Crystal; Symmetry; System; expt.; Functional; Remark; Result
Ca4Sn2S3O5; #6; +1% biaxial (001) strain at constant perpendicular cell length; -; HSE06 hybrid DFT; -; "theoretical direct band gap 1.858 eV; strain energy per atom 2.010 meV atom⁻¹; average in-plane stress (tensile positive) 1.888 GPa"
TeAsBr; #156; using the TeAsI cell parameters; -; rev-vdW-DF2; -; theoretical band gap 0.9 eV
CoPd4Al5; #123; -; -; MACE-MPA-0 (machine-learned potential); without LO-TO splitting; highest phonon wavenumber at q = 0 (without LO–TO splitting) 333 cm^-1
LaLuSb2; #123; -; -; GGA-PBEsol; -; "C33 154.3 GPa; C44 20.60 GPa; Hill-averaged Poisson ratio 0.262; longitudinal sound velocity v_l (polycrystalline) 3.742 km/s; transverse sound velocity v_t of the polycrystalline aggregate 2.125 km/s; θ_D from elastic constants 225.2 K"
Fe2Co3Pt2Ni; #25; -; -; MACE-MPA-0 (machine-learned potential); -; formation energy from the elements 0.0 eV per atom
indium monosulfide; #58; -; band gap = 2.11 eV (orthorhombic, single crystal, 10 K, optical absorption); HSE06 hybrid DFT; -; theoretical band gap 2.2 eV
FeNiHf2O6; #146; -; -; vdW-DF-C09; doubtful; theoretical band gap 0.0 eV
Ti5ZnGa2; #139; -; -; PET-OMAD-S (machine-learned potential); -; V/N 15 Å³ per atom
Pt3Ni5Ge3Si5; #8; -; -; HISS; -; theoretical band gap 0.0 eV
TaPt6Ga; #123; -; -; HSE06 hybrid DFT; without LO-TO splitting; highest phonon wavenumber at q = 0 (without LO–TO splitting) 184 cm^-1
Pt3Ni4Sn; #12; -; -; HSE06 hybrid DFT; -; theoretical band gap 0.0 eV
Mg6TiO8; #225; uniaxial strain ∥ [001]: +2%; -; HSE06 hybrid DFT; without LO-TO splitting; highest phonon wavenumber at q = 0 (without LO–TO splitting) 682 cm^-1
Rb2PdF3Cl; #38; using the K2PdF3Cl cell parameters; -; HSE06 hybrid DFT; -; theoretical band gap 3.4 eV
Mg6FeS6O2; #139; -; -; r2SCAN+rVV10; -; highest spin moment of any atom 2.074 μ_B
MnRh5Cu2; I4/mmm; -; -; r2SCAN meta-GGA; doubtful; V/N 13 Å³ per atom
UPAs; P4/nmm; -; -; GGA-PBEsol; without LO-TO splitting; highest phonon wavenumber at q = 0 (without LO–TO splitting) 304 cm^-1